Computed values

crystal & space group & system & experiment & functional & remark & result \\
\hline
ordered MgS0.25Se0.5Te0.25 & P-4m2, #115 & - & - & r²SCAN & doubtful & hole effective mass (harmonic mean over directions) 0.702 m0 \\
CaRuO4 & I41/a & -1% biaxial strain in the (001) plane & - & HSE06 & - & out-of-plane strain normal to (001) 0.868 % \\
ZrO2 & Pca21 & - & - & PBEsol & - & E − E(P21/c) 17.61 meV atom⁻¹ \\
CdNa2GeS4 & I-4, #82 & - & - & MACE-MPA-0 (machine-learned potential) & without LO-TO splitting & highest-frequency Γ mode without LO–TO splitting 349 cm⁻¹ \\
SnInIBr2 & C2/m, #12 & - & - & HSE06 & - & average I nearest-neighbor distance 3.216 Å; average Br nearest-neighbor distance 2.860 Å \\
Bi4As2Se3 & P-3m1 & -3% uniaxial strain along [1-100], other dimensions held & - & r²SCAN+D3(BJ) & - & lowest zone-centre optic mode frequency (negative when imaginary) 20.22 cm⁻¹ \\
SnHgK2Se4 & I-42m, #121 & - & - & PBEsol & without LO-TO splitting & highest-frequency Γ mode without LO–TO splitting 232 cm⁻¹ \\
ordered CaAl1.5In0.5O4 & Pm, #6 & - & - & r²SCAN+D4 & - & mean clamped-ion dielectric constant 3.279; long-wavelength index of refraction (isotropic average) 1.811 \\
ThCr2Si2-type Co2LaSi2 & - & - & volume 16.27 Å³/atom (diffraction) & WC & - & volume 15.7 Å3/atom \\
ordered Na3GaAs1.5P0.5 & Cm, #8 & - & - & PET-OMat-S (machine-learned potential) & - & isotropic shear modulus μ (Hill approximation) 10.36 GPa; polycrystalline Young's modulus (Hill) 27.05 GPa; polycrystalline Poisson's ratio ν (Hill average) 0.305; speed of sound (longitudinal, polycrystalline) 3.530 km/s; S-wave velocity of the polycrystalline material 1.868 km/s; Debye temperature derived from elastic moduli 213.0 K \\
SnHg3SeTe3 & P4/mmm, #123 & on the lattice of Pb3SnSeTe3 & - & HSE06 & - & lowest zone-centre optic mode frequency (negative when imaginary) -77.55 cm⁻¹ \\
Ir2TaMg & P4/mmm, #123 & - & - & SevenNet-l3i5 (machine-learned potential) & without LO-TO splitting & highest-frequency Γ mode without LO–TO splitting 252 cm⁻¹ \\
BiLi2RbBr6 & R-3, #148 & - & - & PET-OMat-S (machine-learned potential) & - & C44 3.53 GPa; largest normal-mode wavenumber at the simulation cell's Brillouin-zone center 234.0 cm⁻¹; polycrystalline Poisson's ratio ν (Hill average) 0.289; speed of sound (longitudinal, polycrystalline) 2.248 km/s; S-wave velocity of the polycrystalline material 1.223 km/s; Debye temperature derived from elastic moduli 122.6 K \\
K2H2S & C2/c, #15 & - & - & PBEsol+SOC & - & formation energy -0.66 eV per atom \\
Bi2O2Se (bismuth oxyselenide) & I4/mmm, #139 & - & volume 18.49 Å³/atom (diffraction) & PET-MAD-S 1.6 (machine-learned potential) & - & volume 18.6 Å3/atom \\
Cu2CaSe2 & P-3m1, #164 & - & - & HSE06 & - & volume 19.9 Å3/atom \\
AuTiZr & I4mm, #107 & - & - & r²SCAN & - & electronic DOS in a window of about ±0.2 eV centered on the Fermi energy 0.493 states/eV per atom; avg. Fermi velocity vF 3.616 10⁵ m/s \\
FeIn & P4/mmm & - & - & AM05 & - & lowest zone-centre optic mode frequency (negative when imaginary) 211.4 cm⁻¹ \\
InLaCa2N & P4/mmm, #123 & - & - & LDA & doubtful: it includes the strain energy of another functional's geometry & formation energy -0.91 eV per atom \\
IrTaGe & P-6m2, #187 & - & - & mBEEF & doubtful & avg. Fermi velocity vF 4.901 10⁵ m/s \\
TiPtGe & P63mc & - & - & PET-OMAD-S (machine-learned potential) & - & formation energy -0.81 eV per atom \\
Pt2NiNb & Pmmn, #59 & - & - & PBEsol & - & electronic DOS in a window of about ±0.2 eV centered on the Fermi energy 0.524 states/eV per atom; isotropic shear modulus μ (Hill approximation) 101.3 GPa; polycrystalline Young's modulus (Hill) 269.9 GPa; polycrystalline Poisson's ratio ν (Hill average) 0.332; speed of sound (longitudinal, polycrystalline) 5.058 km/s; S-wave velocity of the polycrystalline material 2.538 km/s \\
Ga2Cs2As2O & C2/m, #12 & - & - & SCAN+rVV10 & - & volume 26.2 Å3/atom \\
PdBa3O4 & I4/mmm, #139 & - & - & PET-MAD-S 1.6 (machine-learned potential) & without LO-TO splitting & highest-frequency Γ mode without LO–TO splitting 617 cm⁻¹ \\
Si2CSn & Fmm2, #42 & +1.2% biaxial strain in the (001) plane & - & MS1 & - & strain energy 3.266 meV atom⁻¹; mean in-plane normal stress in the tension-positive convention 2.530 GPa \\
Zr5Hg & P4/mmm & on the lattice of Zr5Zn & - & PBEsol & without LO-TO splitting & highest-frequency Γ mode without LO–TO splitting 222 cm⁻¹ \\
IrCr3N & Pm-3m, #221 & - & - & rev-vdW-DF2 & - & electronic DOS in a window of about ±0.4 eV centered on the Fermi energy 1.206 states/eV per atom \\
wurtzite ZnO & P63mc & +5.4% shear strain between [1-100] and [11-20] & unstrained ZnO (P63mc): band gap 3.2 eV (bulk) & r²SCANh & - & theoretical smallest valence-to-conduction band gap at the same k-point 2.049 eV \\
Al2Te3 (dialuminum tritelluride) & I41md, #109 & - & Al2Te3 (phase not stated): density 4.5 g/cm³ (300 K) & PBEsol & - & crystal density 4.196 g cm⁻³; mean nearest-neighbour (NN) spacing 2.602 Å; lattice constant a 7.666 Å; c-axis lattice parameter 11.77 Å; ⟨d⟩ from the Al site to its 4 NNs 2.638 Å \\
alpha-dilithium oxide & - & +1% uniaxial strain along [001] & unstrained Li2O (Fm-3m): volume 8.18 Å³/atom (diffraction) & WC & - & volume 8.4 Å3/atom \\
Ag2HgSiS4 & I-42m & - & - & r²SCAN+D3(BJ)-ATM+SOC & - & volume 22.0 Å3/atom \\
Cd2MnTe3 & P63mc & - & - & MACE-MPA-0 (machine-learned potential) & not the ground state & lowest zone-centre optic mode frequency (negative when imaginary) 17.72 cm⁻¹ \\